First-principles data

formula	space group	system	method	remark	result	experiment
Ba<sub>2</sub>NF	No. 166	-	PET-MAD-S 1.6 (machine-learned potential)	-	volume 23.2 Å³/atom	-
Sb3AsS6	Pmc21	sheet, 2 layers	HSE06+D3(BJ)	-	calculated band gap 1.40 eV	-
Ba<sub>4</sub>As<sub>2</sub>Se	No. 227	-	HLE17	-	mean electron mass 0.72 m_e	-
InIr<sub>7</sub>	No. 225	neutral In vacancy, supercell size: 32 atoms	SG4	doubtful	density of states within about 0.4 eV of the Fermi level 0.867 states/eV per atom	-
scheelite-type scandium vanadate	No. 88	Cd substitutional on vanadium, substituted fraction x = 1/4	PBEsol+U	doubtful	calculated widest gap near the Fermi level 1.457 eV	undoped ScVO4 (I41/amd): optical gap 3.49 eV (77 K, lowest band of the luminescence excitation spectrum)
Sn<sub>2</sub>Al<sub>2</sub>GaRhSc<sub>3</sub>	No. 38	(010) facet, t<sub>film</sub> = 17.9 Å	rev-vdW-DF2	-	density of states within about 0.2 eV of the Fermi level 0.413 states/eV per atom	-
Sc<sub>4</sub>SbTe<sub>3</sub>S	No. 8	-	SG4	-	density of states within about 0.4 eV of the Fermi level 0.339 states/eV per atom	-
Ga<sub>2</sub>CoZr<sub>6</sub>	No. 189	Ta substitutional on Zr (14-fold site), x_Ta = 8.33%	hybrid DFT (HSE06)	-	density of states within about 0.4 eV of the Fermi level 0.710 states/eV per atom	-
SrAg4	I4/mmm	(100) surface, 4.3 Å film	HISS+SOC	doubtful	electron affinity 3.65 eV	-
NiIrY<sub>2</sub>	No. 225	neutral Ir vacancy, 32-atom supercell, elemental reference states	mBEEF	doubtful: it includes the strain energy of another functional's geometry	defect formation energy 1.69 eV	-
Sn<sub>4</sub>MoNb	No. 140	-	rev-vdW-DF2	-	density of states within about 0.4 eV of the Fermi level 0.594 states/eV per atom	-
HfTl<sub>2</sub>Se<sub>3</sub>	No. 11	two-dimensional (2D) nanosheet, 2-layer slab	optB88-vdW	-	electron affinity 3.40 eV	-
YW4O12	I4/mmm	neutral Y interstitial, 34-atom cell	DFT (PBEsol)	-	density of states within about 0.4 eV of the Fermi level 0.245 states/eV per atom	-
Sr2Ca2In2N	I41/amd	-	DFT (PBEsol)	-	volume 26.7 Å³/atom	-
Mg2CuGaSe4	I-42m	Cl substituting for Se, 1 in 20	HISS	-	calculated widest gap near the Fermi level 1.338 eV; calculated gap between filled and empty levels 0.987 eV; net spin moment of the cell 1 μB; largest spin moment on one atom 0.283 μB	-
RbMnO<sub>4</sub> (rubidium permanganate)	No. 62	Tc substitutional on Mn, substituted fraction x = 1/4	r2SCAN+rVV10	-	calculated widest gap near the Fermi level 2.397 eV; calculated gap between filled and empty levels 2.397 eV	-